Calculated properties

Formula & Space group & Case & Functional & Result & measured \\
\hline
B2 W$_{0.5}$Mo$_{0.5}$ & Pm$\bar{3}$m & Nb dopant on a W site, 1 out of 16 & r2SCAN meta-GGA & lattice constant a 3.163 Å; mean distance from the doped site to its 8 nearest neighbours 2.756 Å; change in volume per atom 0.382 % & - \\
rutile-type silicon(IV) oxide & - & Cr dopant on a Si site, 1 out of 16 & HSE06 hybrid DFT & lattice constant a 4.192 Å; lattice constant c 2.678 Å; mean distance from the doped site to its 6 nearest neighbours 1.858 Å; change in volume per atom 1.184 % & - \\
YScAl$_{2}$N$_{4}$ & P2/m & Sn dopant on a Sc site, 1 out of 4 & r2SCAN meta-GGA & lattice constant a 5.378 Å; lattice constant b 3.119 Å; lattice constant c 5.381 Å; mean distance from the doped site to its 6 nearest neighbours 2.239 Å; change in volume per atom 0.083 % & - \\
Hf2CuGe2 & C2/m & - & r2SCAN meta-GGA & lattice constant a 10.09 Å; lattice constant b 3.845 Å; lattice constant c 9.662 Å; density 11.25 g/cm³; mean distance to the nearest neighbour 2.522 Å; β of the conventional cell 117.0 ° & - \\
Zr$_{4}$NbNi$_{5}$Sn$_{5}$ & R3m & Al dopant on a Sn site (site 5 of 5), 1 out of 15 & r2SCAN meta-GGA & lattice constant a 4.292 Å; lattice constant c 52.63 Å; mean distance from the doped site to its 4 nearest neighbours 2.590 Å; change in volume per atom -0.525 % & - \\
cubic antiperovskite Ca$_{3}$SiO & - & P dopant on a Si site, 1 out of 7 & r2SCAN meta-GGA & lattice constant a 4.684 Å; mean distance from the doped site to its 12 nearest neighbours 3.332 Å; change in volume per atom -0.743 % & - \\
Fe$_{4}$Co & P$\bar{3}$m1 & - & r2SCAN meta-GGA & lattice constant a 2.432 Å; lattice constant c 19.28 Å & - \\
monoclinic lanthanum orthovanadate & - & - & r2SCAN meta-GGA & lattice constant a 6.723 Å; lattice constant b 7.291 Å; lattice constant c 8.399 Å; β of the conventional cell 125.7 ° & b = 7.276, c = 6.724 Å (monoclinic monazite, 300 K, P21/n setting, powder XRD, on the paper's own axes) \\
HfAu$_{2}$Zn & Fm$\bar{3}$m & - & r2SCAN meta-GGA & lattice constant a 6.538 Å; density 15.16 g/cm³; mean distance to the nearest neighbour 2.831 Å; shortest distance between two atoms 2.831 Å & - \\
wakefieldite (yttrium vanadate) & - & Se dopant on a vanadium site, 1 out of 6 & r2SCAN meta-GGA & lattice constant a 7.136 Å; lattice constant c 6.318 Å; mean distance from the doped site to its 4 nearest neighbours 1.772 Å; change in volume per atom 0.744 % & - \\
HgTl$_{2}$SnI$_{4}$ & C2/m & Mg dopant on a Tl site, 16.7% Mg doping & r2SCAN meta-GGA & lattice constant a 13.80 Å; lattice constant b 5.029 Å; lattice constant c 9.678 Å; mean distance from the doped site to its 8 nearest neighbours 3.456 Å; change in volume per atom -0.435 % & - \\
Nb$_{4}$CoP & P4/mcc & As dopant on a P site, 1 out of 4 & r2SCAN meta-GGA & lattice constant a 6.142 Å; lattice constant c 5.015 Å; mean distance from the doped site to its 10 nearest neighbours 2.665 Å; change in volume per atom 1.191 % & - \\